When Al2AsNi3 (space group R-3m) is calculated with DFT (PBEsol), the elastic stiffness constant C44 is 51.21 GPa, the Drude ħω_p (rms average over x, y and z) is 4.509 eV, the Drude ħω_p (ab-plane component) is 3.815 eV, the Drude plasma energy ħω_p along the c axis is 5.647 eV, the ρ × λ (directional average) is 13.38 10⁻¹⁶ Ω m² and the ρλ perpendicular to the c-axis is 16.00 10⁻¹⁶ Ω m². We ran DFT (PBEsol) on AgLaNiZn (space group R3m) and found that its volume per atom is 20 Å^3/atom. When AgLuMg2 (space group F-43m) is calculated with hybrid DFT (HSE06), the formation enthalpy is -0.1 eV atom⁻¹. When VRuTaO6 (space group P42nm) is calculated with MACE-MPA-0 (machine-learned potential), the elastic stiffness constant C44 is 79.31 GPa and the Poisson's ratio (Voigt–Reuss–Hill average) is 0.331. We ran hybrid DFT (HSE06) on TaCo2Ga (space group Fm-3m) (-3.6% biaxial strain in the (001) plane) and found that its calculated band gap Eg is 0.0 eV. When B19 PdTi is calculated with r2SCAN+SOC, the calculated band gap Eg is 0.0 eV. When CsKO (space group R3m) is calculated with MACE-MPA-0 (machine-learned potential) (remark: doubtful: it relaxed to a cell whose proportions differ from the given one's by over 8%), the volume per atom is 37 Å^3/atom. We ran SOGGA11 on antiperovskite Co3CuN and found that its volume per atom is 11 Å^3/atom. In experiments on CoSc2 (I4/mcm), the volume is 19.04 Å³/atom (diffraction). We ran hybrid DFT (HSE06) on CoSc2 (space group I4/mcm) and found that its volume per atom is 19 Å^3/atom. We ran GAM on PtTeY2 (space group R-3m) and found that its ρλ perpendicular to the c-axis is 30.77 10⁻¹⁶ Ω m² and its ρ0 × λ (∥ c) is 19.21 10⁻¹⁶ Ω m². We ran r2SCAN-L on O2V (space group P63/mmc) and found that its density of states within about 0.2 eV of the Fermi energy is 0.470 states/eV per atom, its near-EF spin polarization is -73.30 % and its highest spin magnetic moment among all atomic sites is 0.665 Bohr magnetons. When GePt3Si (space group Cmcm) is calculated with hybrid DFT (HSE06), the volume per atom is 15 Å^3/atom.